Simulation summary

Compound & Space group & Case & Method & Result & experiment \\
\hline
sphalerite-type cadmium telluride & - & - & r2SCAN meta-GGA & volume 35 Å³/atom & volume 34.01 Å³/atom (diffraction) \\
PtAu & R-3m & - & DFT (PBEsol) & volume 16 Å³/atom & - \\
monoclinic MgSnSi₂O₇ & C2 & with the lattice vectors of CdSnSi₂O₇ & DFT-LDA & calculated smallest direct gap 2.621 eV & - \\
Ga3Al3NAs5 & Pmm2 & - & GFN1-xTB (tight binding) & volume 21 Å³/atom & - \\